First-principles data

* CaAg2InS4 (I-42m): vdW-DF-cx formation energy per atom -0.91 eV atom⁻¹
* Mg3Cd2ZnS6 (P-4m2): r²SCAN (remark: without LO-TO splitting) highest phonon wavenumber at q = 0 (without LO–TO splitting) 402 cm⁻¹
* CaNiGeH (P4/nmm): r²SCAN computed band-gap energy 0.00 eV
* VPd (Pmma), +0.75% uniaxial strain along [100]: MACE-MPA-0 (machine-learned potential) ΔE vs. the undeformed cell 0.529 meV per atom, uniaxial stress σ (positive in tension) 1.572 GPa
* Ge9C (R3m): SevenNet-l3i5 (machine-learned potential) bulk modulus B_0 66 GPa
* Ti3GaC (Pm-3m): HSE06 bulk modulus B_0 173 GPa
* HfAuIn (F-43m), (001)-plane biaxial strain: +1%: MS0 ΔE vs. the undeformed cell 2.545 meV per atom, average of the two in-plane principal stresses (tension taken as positive) 1.898 GPa
* InSe3 (P1): r²SCAN+D3(BJ) atomic volume 29.0 Å^3/atom
* half-Heusler ScAuSn, at 6 GPa: PET-OMAD-S (machine-learned potential) Tr(κ_L)/3 at 300 K 13.22 W/(m K), direction-averaged lattice contribution to the thermal conductivity at 300 K with every element isotopically pure 13.36 W/(m K); vs observed: ScAuSn (F-43m) at ambient pressure: thermal conductivity 11 W/(m K) (polycrystal, 295 K, less the electrons' part, flash diffusivity with Dulong-Petit heat capacity)
* Nb3CuAg (I4mm): vdW-DF-cx DOS near E_F (about ±0.4 eV) 0.623 states/eV per atom
* Li2CN2 (R-3m): HSE06 mass per unit volume 1.685 g/cm^3, mean nearest-neighbour (NN) spacing 1.540 Å, lattice parameter a 3.527 Å, c-axis lattice parameter 14.79 Å, average distance from the Li site to its 6 nearest neighbors 2.232 Å; vs observed: Li2CN2 (tetragonal, I4/mmm): density 1.51 g/cm³
* RhCu2Al4 (Cmmm): PBEsol electron-phonon resistivity at 300 K 7.9 uOhm cm
* ZnSbAs (P3m1), in the unit cell of HgSbAs: rev-vdW-DF2 softest optical mode frequency at q = 0 (negative if unstable) 63.96 cm⁻¹
* SnWSe2Te2 (P3m1): r²SCAN+rVV10 (remark: without LO-TO splitting) highest phonon wavenumber at q = 0 (without LO–TO splitting) 268 cm⁻¹
* Ba2H3Br (P-3m1), +1.5% shear, axes [11-20] and [1-100]: r²SCAN mean nearest-neighbour (NN) spacing 2.767 Å, smallest first-neighbour distance of barium 2.589 Å, maximum distance from Ba to its first-shell neighbors 3.003 Å
* LaAgCuAl3 (P-6m2), on the lattice of LaAgCuZn3: LAK DOS near E_F (about ±0.2 eV) 0.239 states/eV per atom
* AgCuSi (P-6m2): r²SCAN-L atomic volume 15.0 Å^3/atom
* Zr2PtNiGe2 (P-4m2): PBEsol Debye temperature from elastic constants 363.9 K
* Li6Cl2IBr3 (P1): r²SCAN (remark: doubtful) directionally averaged hole effective mass (harmonic mean) 1.482 mₑ
* Lu3TaN4 (Cmmm): optB88-vdW atomic volume 12.5 Å^3/atom
* YSF (Pnma), (001)-plane biaxial strain: -3%: r²SCAN ΔE vs. the undeformed cell 14.27 meV per atom, average of the two in-plane principal stresses (tension taken as positive) -3.943 GPa
* Ta4Ni3 (P6/mmm): EAM (force field) second-order elastic constant C44 15.21 GPa, highest phonon frequency at q = 0 for the cell used in the calculation 337.2 cm⁻¹, Poisson's ratio ν_H in the Hill approximation 0.375, longitudinal wave velocity of the polycrystalline aggregate 3.712 km s⁻¹, polycrystalline shear wave velocity 1.660 km s⁻¹, Debye temperature from elastic constants 227.4 K
* Al3GaC2O2 (Fmm2): r²SCAN computed lowest direct band-gap energy E_dir 1.735 eV
* Ta2Nb3Ge (R-3m): MACE-MPA-0 (machine-learned potential) bulk modulus B_0 206 GPa
* chalcopyrite AgGaS2 (I-42d): r²SCAN (remark: without LO-TO splitting) highest phonon wavenumber at q = 0 (without LO–TO splitting) 359 cm⁻¹; vs observed: highest zone-centre phonon 368.3 cm⁻¹ (E(TO) mode)
* PrAuSn (P6_3mc): PBEsol net magnetic moment μ 0.70 μB/atom
* SrMgIn2Al (I-4m2): PBEsol+D3(BJ) atomic volume 24.5 Å^3/atom
* Sc2InAl2N5 (R-3m), (0001)-plane biaxial strain: -3.6%: PET-MAD-S 1.6 (machine-learned potential) Tr(κ_L)/3 at 300 K 21.90 W/(m K), lattice thermal conductivity perpendicular to the c axis at 300 K 25.17 W/(m K), lattice thermal conductivity parallel to c (300 K) 15.36 W/(m K), direction-averaged lattice contribution to the thermal conductivity at 300 K with every element isotopically pure 21.92 W/(m K)
* corundum-type In2S3: LDA energy per atom referenced to the C2/m structure -19.68 meV per atom
* Ti2VZn (P4/mmm): PBEsol atomic volume 14.8 Å^3/atom
* α-ThSi2-type LaGe2 (I41/amd), +1.5% uniaxial strain along [001]: PET-MAD-S 1.6 (machine-learned potential) (remark: without LO-TO splitting) highest phonon wavenumber at q = 0 (without LO–TO splitting) 199 cm⁻¹
* InAlO3 (C2/m): LDA computed band-gap energy 1.91 eV